crystal	space group	system	method	remark	result	experiment
AlInGa₄P₄As₂(010) surface	Cm, no. 8	5.9 Å film	PBE	-	calculated minimum direct band gap 0.364 eV	-
Ga₈Te₃Se₃S₂	Pm, no. 6	-	LDA	-	mh* (harmonic average over directions) 0.251 m_e	-
Mg₃Zn₂O₅(110) surface	I4/mmm, no. 139	4.2 Å film	PBEsol	-	surface energy γ 0.89 J/m^2	-
CdZn₅O₆	P3m1, no. 156	-	optB88-vdW	-	calculated largest energy gap near the Fermi level 0.306 eV; calculated energy of the lowest unoccupied state relative to the highest occupied state 0.306 eV	-
Sc₂InN₃(110) surface	I4/mmm, no. 139	4.5 Å film	PBE	-	electron affinity 2.99 eV	-
stishovite (SiO2)	P42/mnm	(100) surface, 6.4 Å film	r2SCAN+D3(BJ)	doubtful: it includes the strain energy of another functional's geometry	surface energy γ 1.64 J/m^2	SiO2 (phase not stated): mean surface energy 0.287 J/m² (surface free energy in vacuo)
Pb5SnO6	Pm	sheet, 2 layers	PBE0@PBE	-	calculated energy gap 3.15 eV	-
AlPO₄	I4̄, no. 82	Ge_P center, 1 in 5	PBEsol	-	unit cell dimension a 5.125 Å; cell parameter along the c axis 7.551 Å; average distance from the dopant site to its 4 nearest neighbors 1.737 Å; atomic volume change ΔΩ/Ω0 4.760 %	-
VO₂	-	(100) film, about 9 Å thick, with Se for the outermost O	PBE	-	work function Φ 5.19 eV	-
FeSb₂(010) surface	Pnnm, no. 58	9.6 Å film	PBE	doubtful: it includes the strain energy of another functional's geometry	surface energy γ 1.03 J/m^2	-
ZnO	-	-	PBE	-	calculated energy gap 0.72 eV	band gap 3.2 eV (wurtzite)
Zr2CN	P4/mmm	(110) surface, 6.9 Å film	PBEsol	-	work function Φ 2.95 eV	-
zinc-blende SiGe	F-43m	(110) surface, 9.8 Å film, hydrogen-capped	HSE06@PBE	-	electron affinity 3.14 eV	-
Li₆MgCl₈	I4/mmm, no. 139	Na_Li center, 1 in 12	PBEsol	-	calculated largest energy gap near the Fermi level 5.922 eV; calculated energy of the lowest unoccupied state relative to the highest occupied state 5.922 eV	-
Cu₂InAlO₄	P3̄m1, no. 164	-	PBEsol	-	unit cell dimension a 3.060 Å; cell parameter along the c axis 11.52 Å; ρ 5.918 g/cm^3; average nearest-neighbor distance ⟨dNN⟩ 1.891 Å; min. internuclear distance 1.833 Å	-
Sc4AlInN6	Cmmm	(010) surface, 6.7 Å film	RPBE	-	electron affinity 2.50 eV	-
ScIn₂Y₃Al₆N₁₂	P31m, no. 157	-	PBE	-	volume 13.7 Å^3/atom	-
half-Heusler LuAuSn(110) surface	-	9.3 Å film	PBEsol	-	surface energy γ 1.41 J/m^2	-
WVO4	P-6m2	F substituting for O (next to 3 V), 1 in 16	PBE+D3(BJ)	doubtful	cell parameter along the c axis 9.827 Å	-
IrPd₂	P3̄m1, no. 164	Co_Ir center, 1 in 9	MACE-MPA-0 (machine-learned potential)	-	ΔE_sub 0.02 eV	-
FeB-type TiSi	-	-	LDA	-	N(E) within ~0.2 eV of EF 0.322 states/eV per atom	-
RbTlO	P4/nmm, no. 129	N_O center, 1 in 8	PBE0@PBE	doubtful	total spin magnetic moment of the cell 1 μB	-
fcc Sr	-	-	LDA	-	calculated energy of the lowest unoccupied state relative to the highest occupied state 0.000 eV	-
La2BiO2	I4/mmm	C substituting for O, 25% C	PBEsol	-	N(E) within ~0.4 eV of EF 0.529 states/eV per atom	-
cubic CaF₂(111) surface	-	12.5 Å film	HSE06	-	electron affinity 1.08 eV	-
HfO₂	-	(100) film, about 10 Å thick, with S for the outermost O	PBE	-	electron affinity 5.04 eV	-
V4Fe4BiSb3	P-43m	-	r2SCAN	-	electron effective mass 0.60 m_e	-
HfNbO₄	P4̄m2, no. 115	-	r2SCAN	doubtful	N(E) within ~0.4 eV of EF 0.518 states/eV per atom	-
ScSbSe₂Te	R3m, no. 160	-	PBE+D3(BJ)	-	ΔEf -0.81 eV per atom	-
FeSi	-	(10-10) film, about 7 Å thick	vdW-DF-cx	doubtful	work function Φ 4.76 eV	-
vacancy-ordered double perovskite Rb2SnCl6	Fm-3m	-	PBEsol	-	calculated energy gap 2.44 eV	optical gap 4.42 eV (powder, diffuse reflectance)
Ga₂AlPAs₂(010) surface	Imm2, no. 44	17.8 Å film	PBEsol	-	surface energy γ 0.68 J/m^2	-